DFT results

[r2SCANh] Fr2Ga2P2O (C2/m): computed band gap = 1.94 eV
[TASK] Ca4SeTe3 (R3m): computed band gap = 4.50 eV
[DD-RSH-CAM] wurtzite BeTe (P63mc), -0.75% biaxial strain in the (11-20) plane: computed band gap = 2.94 eV [measured: unstrained BeTe (zincblende, F-43m): band gap 2.7 eV]
[HSE06] orthorhombic ScHf₄Ti (Amm2): computed band gap = 0.00 eV
[r²SCAN] RuRhAu2 (I-4m2): computed band gap = 0.00 eV
[PBEsol] InGa2BSb4 (Pm), +3% biaxial strain in the (001) plane: computed band gap = 0.00 eV
[QSGW] γ-CuI (F-43m): computed band gap = 3.48 eV [measured: band gap 3.1 eV (approximate value)]
[PBEsol] normal spinel MgAl₂O₄, biaxially strained by -3% in the (110) plane, cell otherwise fixed: computed band gap = 5.66 eV
[HSEsol] rhombohedral Ga₇P₂As₃Sb₂ (R3m), same cell size and shape as In₇P₂As₃Sb₂: computed band gap = 0.00 eV
[HSE12] triclinic ordered PTeSe₀.₅S₀.₅ (P1̄): computed band gap = 1.08 eV
[HISS] orthorhombic SrPtO₃ (Imma), biaxially strained by +2% in the (100) plane, cell otherwise fixed: computed band gap = 2.15 eV
[optB88-vdW] orthorhombic YNi₄Sn (Cmmm): computed band gap = 0.00 eV